First-principles data

Task: estimate the MACE-MPA-0 (machine-learned potential) result for Sr2NiCuSb2 (P-6m2) (+2.4% biaxial strain in the (0001) plane, other dimensions held).
Answer: lowest ω_opt(Γ) (< 0 if imaginary) 59.62 1/cm

Task: estimate the GGA-PBEsol result for beta-cristobalite SiO2 (#122).
Answer: average volume per atom 15.2 Å3/atom
Experimentally, SiO2 (P3121) has a volume of 12.58 Å³/atom (diffraction).

Task: estimate the DD-PBE0 result for ZrTiO4 (C2) (+1.5% biaxial strain in the (001) plane).
Answer: calculated band gap 4.64 eV
When unstrained ZrTiO4 (alloy, Pbcn) is measured, the band gap is 3.65 eV (diffuse reflectance at room temperature).

Q: What does r²SCAN give for Ta2CrMn2V (#12) (remark: doubtful)?
A: The lowest ω_opt(Γ) (< 0 if imaginary) is 144.2 1/cm.

Q: What does LAK give for Sc3Al4Ge2 (#189) (on the lattice of Y3Al4Ge2)?
A: The near-Fermi-level density of states (DOS, window half-width ≈ 0.2 eV) is 0.563 states/eV per atom.

Task: estimate the r²SCAN result for NiCoO2 (#166) (+2.4% biaxial strain in the (0001) plane).
Answer: cell length a 2.857 Å, lattice parameter c 16.56 Å, density ρ 6.365 g cm⁻³, mean nearest-neighbour (NN) spacing 1.830 Å, shortest O–neighbor distance in the first coordination shell 1.805 Å and maximum first-shell bond length around oxygen 1.906 Å

Task: estimate the r²SCAN result for MoSi2C3 (#186).
Answer: cell length a 3.097 Å, lattice parameter c 16.15 Å, density ρ 4.659 g cm⁻³ and mean nearest-neighbour (NN) spacing 1.909 Å

Task: estimate the HSE result for AgYGaSn (#47).
Answer: near-Fermi-level density of states (DOS, window half-width ≈ 0.2 eV) 0.308 states/eV per atom and mean carrier speed at the Fermi energy 8.803 10⁵ m/s

Q: What does HISS give for RaMg2S2O (#71)?
A: The calculated band gap is 3.65 eV.

Q: What does MS1 give for BaCu (R-3m) (remark: doubtful)?
A: The mean carrier speed at the Fermi energy is 3.634 10⁵ m/s.

Q: What does rigid-ion Morse (force field) give for Sr2Sc2O5 (P4/mmm) (remark: without LO-TO splitting)?
A: The highest-frequency Γ mode without LO–TO splitting is 859 1/cm.

Q: What does rVV10 give for 1T-MoTe2?
A: The formation energy per atom is -0.01 eV atom⁻¹.
When MoTe2 (P21/m) is measured, the formation enthalpy is -84 kJ/mol, or -0.2902 eV/atom (powder, 298.15 K, quoted from O'Hare and Hope).